Task: estimate the DFT (r2SCAN) result for Mg2NbN3 [P-1].
Answer: volume 10.5 Å³ per atom

Task: estimate the hybrid DFT (HSE06) result for YO₄I [Pca2₁].
Answer: calculated band gap 4.03 eV

Q: What does r2SCAN+rVV10 give for USrBa₂O₆ [R3̄]?
A: The volume is 17.2 Å³ per atom.

Task: estimate the G0W0@r2SCAN, before the exciton result for rubidium germanium chloride [P2₁/m].
Answer: calculated band gap by G0W0, before the exciton 6.12 eV

Task: estimate the DFT-PBEsol result for Bi₄Pd₃K [P3̄m1].
Answer: formation energy -0.31 eV per atom

Q: What does r2SCAN+rVV10 give for MgCs₂H₄ [C2/m]?
A: The change of the mean refractive index with pressure is 42.28 10⁻³ per GPa, the largest stress-optic coefficient is 17.3 per TPa, the largest acousto-optic figure of merit for longitudinal sound is 44.83 10⁻¹⁵ s³/kg and the largest Brillouin figure n⁷p²/ρv is 385.9 10⁻⁹ m² s/kg.

Task: estimate the r2SCAN+rVV10 result for GaMgCl₃ [R3c].
Answer: lowest optical vibration at Γ 10 cm⁻¹, highest vibration at Γ, with the longitudinal shift 343 cm⁻¹ and mean frequency of the polar vibrations 10 cm⁻¹

Task: estimate the r2SCAN+rVV10 result for Th₂GeN₂Te₂ [R3̄m].
Answer: lowest optical vibration at Γ 65 cm⁻¹, highest vibration at Γ, with the longitudinal shift 610 cm⁻¹ and mean frequency of the polar vibrations 121 cm⁻¹

Task: estimate the DFT (r2SCAN) result for PtSrBa [Pnma] (treated as non-magnetic).
Answer: formation energy -0.69 eV per atom

Q: What does phonons at Γ and the response to a field (r2SCAN+rVV10) give for Mg₂Li₂Se₃ [R3̄m] (temperature: 300, bands: hse06, carriers: holes, doping: 19)?
A: The static permittivity, as AMSET was given it is 13.3 and the polar phonon's effective energy is 38 meV.

Task: estimate the r2SCAN+D4, from the optical spectrum result for HfSbTe [P4/nmm].
Answer: plasma energy of the free electrons 4.19 eV

Task: estimate the PBEsol, Reuss's bound at 300 K result for Zr₃B₄C [R3̄m].
Answer: Reuss bulk modulus at 300 K by PBEsol 236 GPa

Task: estimate the DFT (r2SCAN) result for lithium chromate [R3̄].
Answer: volume 12.4 Å³ per atom
In experiments on it, the volume is 12.68 Å³/atom (diffraction).

Q: What does DFT (r2SCAN) give for B2 PdLu?
A: The calculated band gap is 0.00 eV.

Q: What does r2SCAN+rVV10 give for LaAcI2Br4 [Pm]?
A: The lowest optical vibration is 56 cm⁻¹ and the top vibration frequency is 167 cm⁻¹.

Q: What does r2SCAN+U give for MnCoO₂ [P3m1]?
A: The largest atomic moment is 3.98 μB, the magnetisation is 0.00 T and the lead of parallel spins over the best other order is -112 meV per magnetic atom.

Q: What does DFT (r2SCAN) give for Ga₄Ca₃As [R3̄m]?
A: The net magnetic moment is 0.00 μB per atom.

Q: What does derived from perturbation theory for the dielectric response (r2SCAN) give for AgInSn2S4 [C2/m]?
A: The largest principal refractive index is 3.44 and the mean Born charge of In is 4.11 e.

Task: estimate the DFT (r2SCAN) result for vanadium monoxide [P6₃/mmc].
Answer: largest atomic moment 1.97 μB, magnetisation 0.00 T and lead of parallel spins over the best other order -500 meV per magnetic atom

Task: estimate the hybrid DFT (HSE06) result for thallium arsenic selenide [R3m].
Answer: calculated band gap 1.02 eV
Experiment gives it a band gap of 1.3 eV.

Task: estimate the DD-r2SCANH with spin-orbit coupling result for MnZrNaH₆ [F4̄3m].
Answer: calculated band gap 2.65 eV

Task: estimate the PBEsol, from the optical spectrum result for PtCaBa [Pnma] (wavelength: 633, thickness: 10).
Answer: plasma energy of the free electrons 2.17 eV

Task: estimate the r2SCAN+rVV10 result for NbS3-I [P-1].
Answer: calculated band gap 0.41 eV
Experiment gives it a band gap of 1.0 eV (photoconduction edge).

Task: estimate the DFT (r2SCAN) result for TaN [P63/mmc].
Answer: formation energy -1.25 eV per atom
In experiments on TaN (hexagonal), the formation enthalpy is -251 kJ/mol (298 K).

Task: estimate the r2SCAN+rVV10, for the best-conducting or the mean polarisation result for HgY₄Te₃ [Cmmm].
Answer: energy of the lowest plasmon for the best-conducting or the mean polarisation 15.23 eV

Task: estimate the r2SCAN+D4 result for Hf₂PtSe₄S₂ [P3m1].
Answer: volume 23.6 Å³ per atom

Q: What does DFT (r2SCAN) give for NbTaBaO₆ [P1̄]?
A: The static dielectric constant is 41.9.

Q: What does DFT (r2SCAN) give for ScMoB3 [Cmcm]?
A: The net magnetic moment is 0.00 μB per atom.

Task: estimate the DFT-PBEsol result for PtNa₂H₂ [I4/mmm].
Answer: calculated band gap 0.00 eV

Task: estimate the r2SCAN+D4 result for ordered CuI₀.₅Br₀.₅ [P3m1].
Answer: net magnetic moment 0.00 μB per atom

Q: What does DFT (r2SCAN) give for IrBaKH₆ [F4̄3m]?
A: The volume is 14.3 Å³ per atom.

Q: What does DD-r2SCANH with spin-orbit coupling give for rutile ZnF2 [P42/mnm]?
A: The calculated band gap is 9.44 eV.
When ZnF2 (P42/mnm) is measured, the band gap is 7.0 eV.